At the r2SCAN+rVV10 level, triclinic BiHg2I2 (space group #2) shows a ΔE_f of -0.26 eV atom⁻¹. According to r2SCAN, tetragonal TaNi4Zn5 (space group #123) has a ΔE_f of -0.19 eV atom⁻¹. At the r2SCAN level, Cu6Hg3Sb4S12 (space group R3) shows a ΔE_f of -0.29 eV atom⁻¹. According to r2SCAN+rVV10, monoclinic In2AlCrTe6 (space group #15) has a ΔE_f of -0.38 eV atom⁻¹. At the r2SCAN level, monoclinic La2PtGe6 (space group #12) shows a ΔE_f of -0.70 eV atom⁻¹. According to r2SCAN+rVV10, monoclinic Ga2TeSeS (space group #9) has a ΔE_f of -0.60 eV atom⁻¹. At the r2SCAN+rVV10 level, orthorhombic Ba2Au2Bi (space group #71) shows a ΔE_f of -0.86 eV atom⁻¹. At the r2SCAN+U level, monoclinic Sr2NiMoO6 (space group #14) shows a ΔE_f of -2.50 eV atom⁻¹. As measured, Sr2NiMoO6 (I4/m) has a formation enthalpy of -2418 kJ/mol (powder, 298.15 K, drop solution calorimetry). According to r2SCAN, tetragonal Pt7Al2Sn (space group #139) has a ΔE_f of -0.63 eV atom⁻¹. At the r2SCAN level, orthorhombic Na2In (space group #20) shows a ΔE_f of -0.18 eV atom⁻¹. At the r2SCAN level, LaRh5Ge2 (space group Immm) shows a ΔE_f of -0.63 eV atom⁻¹. At the r2SCAN level, tetragonal MgRuNbO6 (space group #102) shows a ΔE_f of -2.22 eV atom⁻¹. According to r2SCAN, tetragonal Mg4HfZn5 (space group #123) has a ΔE_f of -0.11 eV atom⁻¹. At the r2SCAN level, tetragonal MoPt12Cu3 (space group #123) shows a ΔE_f of -0.18 eV atom⁻¹. According to r2SCAN+U, triclinic Li8Mn2Pd2O11 (space group #1) has a ΔE_f of -1.82 eV atom⁻¹. At the r2SCAN+U level, triclinic Y4NiMn3O12 (space group #2) shows a ΔE_f of -2.95 eV atom⁻¹. According to r2SCAN, tetragonal ordered Ta0.5Nb0.5Rh (space group #123) has a ΔE_f of -0.48 eV atom⁻¹. At the r2SCAN level, trigonal Ni2InS3 (space group #164) shows a ΔE_f of -0.50 eV atom⁻¹. According to r2SCAN+rVV10, monoclinic CsCdGaBr4 (space group #11) has a ΔE_f of -1.17 eV atom⁻¹. At the r2SCAN+rVV10 level, monoclinic C14H13N3O (space group #4) shows a ΔE_f of -0.02 eV atom⁻¹. At the r2SCAN level, tetragonal Ba5Zn4Al (space group #123) shows a ΔE_f of -0.14 eV atom⁻¹. According to r2SCAN+U, monoclinic Cs3Na2VF9 (space group #12) has a ΔE_f of -3.06 eV atom⁻¹. According to r2SCAN+rVV10, monoclinic Hg7P4Br6 (space group #14) has a ΔE_f of -0.38 eV atom⁻¹. At the r2SCAN level, rhombohedral AuRuF6 (space group #148) shows a ΔE_f of -1.60 eV atom⁻¹.